ordered Ga₀.₄Al₀.₆Sb₀.₄As₀.₆ (Cm) by MACE-MPA-0+D3(BJ) (machine-learned potential) -> lowest optical phonon at the zone centre (negative if imaginary) 53.21 cm⁻¹
niobium arsenide (I4₁md), at the lattice parameters of NbP by SevenNet-0 (machine-learned potential) -> lowest optical phonon at the zone centre (negative if imaginary) 113.2 cm⁻¹
Cu2NCl (C2) by PET-OMat-S (machine-learned potential) -> shear modulus (Hill average) 9.32 GPa, Young's modulus (Hill average) 26.91 GPa, Poisson's ratio (Hill average) 0.445, longitudinal speed of sound in a polycrystal 4.347 km/s, transverse speed of sound in a polycrystal 1.373 km/s, elastic Debye temperature 189.5 K
Ta₂Ru₂RhCo₃ (C2/m) by MACE-MPA-0 (machine-learned potential) -> bulk modulus 254 GPa
pyrite-type iron diselenide by MACE-MPA-0 (machine-learned potential) (remark: without LO-TO splitting) -> highest zone-center phonon frequency 263 cm-1
HfZr (P-6m2) by PBEsol -> formation energy 0.00 eV/atom
Sn2Ge3Si3 (Cm), +1% uniaxial strain along [100] by MACE-MPA-0 (machine-learned potential) -> volume 24.8 Å³/atom
WMoSe2Te2 (P-6m2), +1.5% uniaxial strain along [1-100] by PBE+rVV10L -> calculated smallest direct gap 0.621 eV
ordered Sn₀.₁₂₅Si₀.₈₇₅C (Pm) by LDA -> hole mass (harmonic mean over directions) 0.668 m_e
ordered In₀.₄Al₀.₆P (Imm2) by PET-OMAD-S+D3(BJ) (machine-learned potential) -> shear modulus (Hill average) 36.49 GPa, Young's modulus (Hill average) 94.99 GPa
zinc-blende InP (F-43m) by PET-OMat-S (machine-learned potential) -> volume 26.5 Å³/atom; vs measured: volume 25.41 Å³/atom (diffraction)
ordered Sc₀.₅In₀.₂₅Ga₀.₂₅N (P3m1) by PBE -> density 4.809 g/cm³, mean distance to the nearest neighbour 2.067 Å, lattice constant a 3.487 Å, lattice constant c 10.84 Å, mean distance from the Ga site to its 4 nearest neighbours 2.049 Å
TaNbO₅ (Pm), external pressure of 3 GPa by HSE06@PBE -> calculated band gap 3.72 eV
Cs₂SrSiO₄ (P3̄m1) by PW91 -> formation energy -1.64 eV/atom
ordered Hf₀.₅Zr₀.₅O₂ (P4̄m2) by revPBE -> volume 11.7 Å³/atom
GaAlN2 (P3m1), +2% uniaxial strain along [11-20], other dimensions held by PBEsol -> static dielectric constant 9.7
orthorhombic silicon diselenide, (001) biaxial strain, ε = -0.75% by PBEsol+D3 (remark: doubtful: it relaxed to a cell whose proportions differ from the given one's by over 8%) -> volume 25.2 Å³/atom; vs measured: unstrained SiSe2 (Ibam): volume 28.25 Å³/atom (diffraction)
Sn3CO8 (C2) by PBEsol -> bulk modulus 115 GPa
Sr₂MgIrO₆ (Fm3̄m) by r2SCAN (remark: not the ground state) -> largest spin moment on one atom 1.163 μB
Ga5AlP6 (P3m1), -0.5% biaxial strain in the (0001) plane by HSE06@PBE -> calculated band gap 2.12 eV
ZrW4Ti3Si8 (Pm) by r2SCAN -> net magnetic moment 0.03 μB/atom
Ag₅CuSn₂ (Pmm2), +1.5% strain applied along the [100] axis by r2SCAN -> volume 18.1 Å³/atom
rock-salt sodium bromide (Fm3̄m), external pressure of 8 GPa by HSE06 -> calculated band gap 6.14 eV; vs measured: NaBr (rock-salt, Fm-3m) at ambient pressure: band gap 7.5 eV (approximate)
GaAlO₃ (R3c), (0001) biaxial strain, ε = -1.5% by PBEsol -> energy relative to the unstrained cell 7.126 meV/atom, mean in-plane stress, positive in tension -8.149 GPa